{"compound": "GeAs", "space_group": "R3m, no. 160", "method": "r²SCAN", "shear modulus [GPa]": 20, "Young's modulus [GPa]": 47}
{"compound": "CrCd3Al28Sb32", "space_group": "P-43m, no. 215", "method": "r2SCAN+rVV10", "shear modulus [GPa]": 22, "Young's modulus [GPa]": 57}
{"compound": "Be3As2", "space_group": "P-1", "method": "r²SCAN", "shear modulus [GPa]": 64, "Young's modulus [GPa]": 153}
{"compound": "VN", "space_group": "P63/mmc", "experiment": "VN (Fm-3m): shear modulus = 159 GPa (isotropic average); VN (NaCl type, Fm-3m): Young's modulus = 357 GPa", "method": "r²SCAN", "shear modulus [GPa]": 228, "Young's modulus [GPa]": 535}
{"compound": "Pd5As2Se8", "space_group": "C2/c, no. 15", "method": "r2SCAN+rVV10", "shear modulus [GPa]": 25, "Young's modulus [GPa]": 64}
{"compound": "Ag3Au2Sb", "space_group": "P-62m, no. 189", "method": "r2SCAN+rVV10", "shear modulus [GPa]": 26, "Young's modulus [GPa]": 71}
{"compound": "In4O5(NO3)2", "space_group": "C2/c", "method": "r2SCAN+rVV10", "shear modulus [GPa]": 20, "Young's modulus [GPa]": 50}
{"compound": "Zn2GeSiAs4", "space_group": "I-4, no. 82", "method": "r²SCAN", "shear modulus [GPa]": 46, "Young's modulus [GPa]": 114}
{"compound": "Ca3Pr5Zn4", "space_group": "P4/mmm, no. 123", "method": "r²SCAN", "shear modulus [GPa]": 21, "Young's modulus [GPa]": 52}
{"compound": "MgInSe2", "space_group": "P4/mmm, no. 123", "method": "r²SCAN", "shear modulus [GPa]": 28, "Young's modulus [GPa]": 73}
{"compound": "LiVSe2", "space_group": "P6_3/mmc, no. 194", "method": "r²SCAN", "shear modulus [GPa]": 41, "Young's modulus [GPa]": 97}
{"compound": "alpha′-Ag3In", "space_group": "Pm-3m, no. 221", "experiment": "Ag3In (alloy, P63/mmc): Young's modulus = 82.3 GPa (303 K, nanoindentation)", "method": "r2SCAN+rVV10", "shear modulus [GPa]": 24, "Young's modulus [GPa]": 68}
{"compound": "Be3PtTe4", "space_group": "P4_2/mmc, no. 131", "method": "r2SCAN+rVV10", "shear modulus [GPa]": 26, "Young's modulus [GPa]": 70}
{"compound": "D022 TaNi3", "space_group": "I4/mmm", "method": "PBEsol", "shear modulus [GPa]": 106, "Young's modulus [GPa]": 278}
{"compound": "CsRbNi2Cr3O12", "space_group": "P2_13, no. 198", "method": "r2SCAN+U", "shear modulus [GPa]": 37, "Young's modulus [GPa]": 91}
{"compound": "WMo3Re4", "space_group": "Pmm2", "method": "r²SCAN", "shear modulus [GPa]": 135, "Young's modulus [GPa]": 358}
{"compound": "CsNaGd2S4", "space_group": "R-3m, no. 166", "method": "r2SCAN+rVV10", "shear modulus [GPa]": 30, "Young's modulus [GPa]": 75}
{"compound": "Rb2Mo2O7", "space_group": "P-3m1, no. 164", "method": "r²SCAN", "shear modulus [GPa]": 8, "Young's modulus [GPa]": 21}
{"compound": "SiB4O8", "space_group": "C2", "method": "r²SCAN", "shear modulus [GPa]": 120, "Young's modulus [GPa]": 286}
{"compound": "Li4MgTe3", "space_group": "R-3m, no. 166", "method": "r2SCAN+rVV10", "shear modulus [GPa]": 19, "Young's modulus [GPa]": 49}
{"compound": "Cs4Mg3Br4Cl6", "space_group": "Cmce", "method": "r²SCAN", "shear modulus [GPa]": 9, "Young's modulus [GPa]": 23}
{"compound": "NaSbTe2", "space_group": "Fd-3m, no. 227", "method": "r2SCAN+rVV10", "shear modulus [GPa]": 21, "Young's modulus [GPa]": 52}
{"compound": "AgZn2AlO4", "space_group": "I-42m, no. 121", "method": "r²SCAN", "shear modulus [GPa]": 33, "Young's modulus [GPa]": 92}
{"compound": "Co3RhO6", "space_group": "R3, no. 146", "method": "r²SCAN", "shear modulus [GPa]": 150, "Young's modulus [GPa]": 381}
{"compound": "Ba2PrAsS2", "space_group": "I4/mmm, no. 139", "method": "r2SCAN+rVV10", "shear modulus [GPa]": 32, "Young's modulus [GPa]": 80}
{"compound": "BaMgPd2O6", "space_group": "P-31m", "method": "r²SCAN", "shear modulus [GPa]": 39, "Young's modulus [GPa]": 103}
{"compound": "LiAuGe2Cl6", "space_group": "R-3", "method": "r²SCAN", "shear modulus [GPa]": 5, "Young's modulus [GPa]": 14}
{"compound": "CaCoB4", "space_group": "Cmmm, no. 65", "method": "LDA", "shear modulus [GPa]": 181, "Young's modulus [GPa]": 420}
{"compound": "Fe3AlTe2", "space_group": "P6_3/mmc, no. 194", "method": "r²SCAN", "shear modulus [GPa]": 15, "Young's modulus [GPa]": 39}
{"compound": "LaIr4Ge3P9", "space_group": "R3, no. 146", "method": "r²SCAN", "shear modulus [GPa]": 121, "Young's modulus [GPa]": 293}
{"compound": "Sr3NiO4", "space_group": "Pmmm, no. 47", "method": "r2SCAN+U", "shear modulus [GPa]": 68, "Young's modulus [GPa]": 168}
{"compound": "TiW2", "space_group": "I4/mmm, no. 139", "method": "r²SCAN", "shear modulus [GPa]": 62, "Young's modulus [GPa]": 171}